According to HSEsol, the ruthenium zirconium germanide Ru2ZrGe (space group #123) has a calculated band gap of 0.00 eV. According to HSE06 hybrid DFT, TaMo5 intermetallic (space group #65) (+2% biaxial strain in the (001) plane, other dimensions held) has a calculated band gap of 0.00 eV. At the HSE06 hybrid DFT level, CsRbThSnS4 (space group #10) shows a calculated band gap of 2.06 eV. According to HSE12s, LiIn3Mn4Sn4 intermetallic (space group #107) has a calculated band gap of 0.00 eV. At the HSE06 hybrid DFT level, Ruddlesden-Popper Ba2ZrO4 (space group I4/mmm) (+2% uniaxial strain along [100]) shows a calculated band gap of 4.50 eV. According to DFT-LDA, zircon-type scandium orthovanadate has a calculated band gap of 2.64 eV. When ScVO4 (I41/amd) is measured, the optical gap is 3.49 eV (77 K, lowest band of the luminescence excitation spectrum). According to DFT-LDA, TiO2 (space group P3221) has a calculated band gap of 3.47 eV. In experiments on TiO2 (phase not stated), the band gap is 3.2 eV. At the HSE06 hybrid DFT level, Tl2ICl (space group Amm2) shows a calculated band gap of 2.28 eV. According to GGA-PBEsol, SrPd2SiAs (space group I4mm) (on the lattice of SrPd2SiP) has a calculated band gap of 0.00 eV. At the SOGGA level, infinite-layer CaCuO2 (+3% biaxial strain in the (100) plane) shows a calculated band gap of 0.00 eV. Experimentally, unstrained CaCuO2 (P4/mmm) has a band gap of 1.5 eV. According to GGA-PBEsol, the potassium barium bismuth oxide KBa2BiO (space group #123) (remark: doubtful: the gap is so narrow that the bands may be crossed or inverted) has a calculated band gap of 0.11 eV. According to M06-SX, the lithium cadmium zinc antimonide Li2CdZnSb2 (space group #160) has a calculated band gap of 1.11 eV. At the r2SCAN+rVV10 level, PbSn2Se3 (space group C2/m) shows a calculated band gap of 0.00 eV. At the HSE06 hybrid DFT level, the rubidium sodium tantalum selenide RbNa2TaSe4 (space group #121) (at 8 GPa) shows a calculated band gap of 2.68 eV. At the GW (G₀W₀@HSE06) level, the sodium silver fluoride NaAgF6 (space group #148) (-1% uniaxial strain along [1-100]) shows a calculated band gap of 6.05 eV. At the r2SCAN+rVV10 level, B3N2Sb (space group #155) shows a calculated band gap of 0.62 eV. According to HISS, the calcium rhodium nickel silicide CaRhNiSi2 (space group #119) has a calculated band gap of 0.00 eV. At the r2SCAN meta-GGA level, CdSc2SiN4 (space group #121) (at 10 GPa) shows a calculated band gap of 2.47 eV. At the HSE06 hybrid DFT level, AlBN2 (space group #115) (+2% biaxial strain in the (001) plane) shows a calculated band gap of 4.04 eV. At the evGW@r2SCAN level, AgCuZnSiSe4 (space group #82) shows a calculated band gap of 1.85 eV. According to rSCAN, TiSi2C3 (space group P3m1) (-0.5% biaxial strain in the (10-10) plane) has a calculated band gap of 1.49 eV. At the GGA-PBEsol level, ordered Ga0.25Al0.75N (space group #166) (-1.5% uniaxial strain along [1-100]) shows a calculated band gap of 2.96 eV. Experiment gives Ga0.25Al0.75N (alloy, wurtzite, P63mc) a band gap of 5.25 eV (film, 300 K, deep-UV photoluminescence). According to rVV10, Mo4S2Se5Te (space group #156) (on the lattice of Ti4S2Se5Te) has a calculated band gap of 0.00 eV. At the HSE06 hybrid DFT level, ScAl3N4 (space group Pm) (+1% biaxial strain in the (100) plane) shows a calculated band gap of 4.83 eV. According to HSE06 hybrid DFT, AgZn3 intermetallic (space group #139) has a calculated band gap of 0.00 eV. When Ag0.25Zn0.75 (alloy, P63/mmc) is measured, the band gap is 0 eV (a metal, no gap). At the TASK level, lutetium orthoaluminate (space group #11) (on the lattice of ScAlO3) shows a calculated band gap of 6.92 eV. At the PBE0-1/3 level, antiperovskite Sr3NSb (space group Pm-3m) shows a calculated band gap of 2.02 eV. When it is measured, the band gap is 1.15 eV (powder, diffuse reflectance). According to evGW0@r2SCAN, Mg2Zn4S5Se (space group P3m1) has a calculated band gap of 3.41 eV. According to TM, BaMgAl intermetallic (space group #139) (+1% uniaxial strain along [110]) has a calculated band gap of 0.00 eV. At the HSE06 hybrid DFT level, WAlS4 (space group C2/m) shows a calculated band gap of 0.55 eV. At the HSE06 hybrid DFT level, AlGa2B2P5 (space group #44) shows a calculated band gap of 1.14 eV. According to HISS, the hafnium zirconium oxide Hf5ZrO6 (space group #174) (+3% shear strain between [1-100] and [0001]) (remark: doubtful) has a calculated band gap of 0.30 eV.